{"formula": "Ga₃InN₄", "sg": "P3m1, #156", "xc": "GFN1-xTB (tight binding)", "volume [Å³ per atom]": 13.9}
{"formula": "Lu₂ScAlO₆", "sg": "P4/mmm, #123", "xc": "PW91", "mean electron effective mass [electron masses]": 0.49}
{"formula": "Ge₃Si₃N₈", "sg": "R3̄m, #166", "case": "+1.5% (0001) biaxial strain, out-of-plane dimension fixed", "xc": "DFT-PBE", "mean electron effective mass [electron masses]": 0.33}
{"formula": "Ag5NiSn2", "sg": "Pmmn", "case": "-1.6% biaxial strain in the (100) plane", "xc": "DFT-PBEsol", "volume [Å³ per atom]": 16.9}
{"formula": "MnNbO₄", "sg": "Cmmm, #65", "xc": "SCAN", "remark": "not the ground state; doubtful: it includes the strain energy of another functional's geometry", "formation energy [eV per atom]": -2.49}
{"formula": "GeSb", "sg": "P6₃/mmc, #194", "xc": "DFT-PBE", "density [g/cm³]": 6.511, "mean distance to the nearest neighbour [Å]": 2.921, "lattice constant a [Å]": 4.006, "lattice constant c [Å]": 7.133, "shortest distance from Ge to another atom [Å]": 2.921}
{"formula": "CuSn3O4", "case": "sheet, +6% uniaxial strain in its plane, at right angles to a shortest lattice vector", "xc": "HSE03", "largest spin moment on one atom [μB]": 0.679}
{"formula": "Bi₂Se₂Te", "case": "atomically thin sheet", "xc": "DFT (LDA)", "hole mass (harmonic mean over directions) [m_e]": 0.673, "mean in-plane Young's modulus of the sheet [N/m]": 56.96}
{"formula": "Ge₂SSe", "sg": "P2₁/c, #14", "xc": "rVV10", "hole mass (harmonic mean over directions) [m_e]": 0.595, "energy relative to the Pmn21 order [meV/atom]": -1.505}
{"formula": "Sn₃PbSeS₃", "sg": "Immm, #71", "xc": "SevenNet-l3i5 (machine-learned potential)", "volume [Å³ per atom]": 26.1}
{"formula": "Hf₅ZrN₆", "sg": "P6̄m2, #187", "case": "-2% equibiaxial strain in (0001)", "xc": "DFT-r2SCAN", "lattice constant a [Å]": 3.079, "lattice constant c [Å]": 16.43, "density [g/cm³]": 13.14, "mean distance to the nearest neighbour [Å]": 2.238, "shortest distance from N to its first shell of neighbours [Å]": 2.229, "longest distance from N to its first shell of neighbours [Å]": 2.271}
{"formula": "FeCo₂NiB₂", "sg": "Cm, #8", "case": "+2% equibiaxial strain in (010)", "xc": "DFT-PBEsol", "volume [Å³ per atom]": 8.6}
{"formula": "Sn2SbBr", "sg": "P-6m2", "xc": "DFT (LDA)", "bulk modulus [GPa]": 43}
{"formula": "BaHg2Si2Se7", "sg": "Pc", "case": "+1% biaxial strain in the (001) plane", "xc": "DFT-PBE", "hole mass (harmonic mean over directions) [m_e]": 0.811}
{"formula": "GeSi₁₅", "sg": "Amm2, #38", "case": "+0.5% equibiaxial strain in (010)", "xc": "DFT-PBEsol", "hole mass (harmonic mean over directions) [m_e]": 0.216, "energy relative to the unstrained cell [meV/atom]": 0.655, "mean in-plane stress, positive in tension [GPa]": 1.026}
{"formula": "Li2CuW2O8", "sg": "P-1", "case": "+1.5% uniaxial strain along [100]", "xc": "DFT-PBE", "largest spin moment on one atom [μB]": 0.596, "energy relative to the unstrained cell [meV/atom]": 0.727, "uniaxial stress, positive in tension [GPa]": 1.672, "experiment": "unstrained Li2CuW2O8 (P-1): ordered moment = 0.65 μB (for Cu, 1.5 K, neutron powder diffraction)"}
{"formula": "B1 LiCl", "case": "under an applied pressure of 3 GPa", "xc": "CHGNet 0.3.0+D3(BJ) (machine-learned potential)", "volume [Å³ per atom]": 15.0, "experiment": "LiCl (Fm-3m) at ambient pressure: volume = 17.00 Å³/atom (diffraction)"}
{"formula": "CdMg₂O₃", "sg": "P3m1, #156", "xc": "DFT-PBE", "volume [Å³ per atom]": 13.7}
{"formula": "InAlAsP", "sg": "R3m, #160", "xc": "DFT-PBEsol", "formation energy [eV per atom]": -0.32}
{"formula": "LuYOsAu", "sg": "F-43m", "xc": "PET-MAD-S 1.6 (machine-learned potential)", "bulk modulus [GPa]": 108}
{"formula": "ThCr2Si2-type BaPd₂As₂", "sg": "I4/mmm, #139", "case": "+2.4% equibiaxial strain in (001)", "xc": "DFT-PBEsol", "volume [Å³ per atom]": 21.2}
{"formula": "AlAg", "sg": "C2/m, #12", "case": "-1% equibiaxial strain in (100)", "xc": "PET-MAD-S 1.6 (machine-learned potential)", "energy relative to the unstrained cell [meV/atom]": 1.299, "mean in-plane stress, positive in tension [GPa]": -1.283}
{"formula": "GaSe", "case": "atomically thin sheet", "xc": "DFT-PBE", "mean electron effective mass [electron masses]": 0.15}
{"formula": "Cd2FeClBr5", "sg": "P3m1", "case": "-2.25% biaxial strain in the (0001) plane", "xc": "r2SCAN+rVV10", "theoretical band gap [eV]": 0.00}